Calculated properties

Task: estimate the GGA-PBEsol result for trigonal Al₂PAs (P3m1) (remark: without LO-TO splitting).
Answer: highest zone-center phonon 413 cm⁻¹

Q: What does PET-OMAD-S (machine-learned potential) give for scheelite SrWO₄ (I4₁/a) (remark: without LO-TO splitting)?
A: The highest zone-center phonon is 906 cm⁻¹.
Experimentally, SrWO4 (I41/a) has a highest zone-centre phonon of 921 cm⁻¹ (room-temperature Raman scattering).

Task: estimate the GGA-PBEsol result for zinc-blende CdSe (-3% biaxial strain in (110), no Poisson relaxation) (remark: without LO-TO splitting).
Answer: highest zone-center phonon 188 cm⁻¹
As measured, unstrained CdSe (zincblende, F-43m) has a zone-centre TO phonon of 169 cm⁻¹ (300 K).

Q: What does r²SCAN give for GeSn2 (P3m1) (+1.5% uniaxial strain along [0001]) (remark: without LO-TO splitting)?
A: The highest zone-center phonon is 222 cm⁻¹.

Q: What does GGA-PBEsol give for MgGa2Se3Te (P1) (+0.75% uniaxial strain along [010]) (remark: without LO-TO splitting)?
A: The highest zone-center phonon is 275 cm⁻¹.

Q: What does GFN1-xTB (tight binding) give for rhombohedral InGa₃N₄ (R3m) (applied [11̄00]–[112̄0] shear of +1.5%) (remark: without LO-TO splitting)?
A: The highest zone-center phonon is 510 cm⁻¹.

Q: What does r²SCAN give for Cs2Rb2BeAsP (R3m) (+2.25% biaxial strain in the (0001) plane, other dimensions held) (remark: without LO-TO splitting)?
A: The highest zone-center phonon is 816 cm⁻¹.

Q: What does GGA-PBEsol give for MgCdO2 (R-3m) (+0.8% biaxial strain in the (0001) plane) (remark: without LO-TO splitting)?
A: The highest zone-center phonon is 486 cm⁻¹.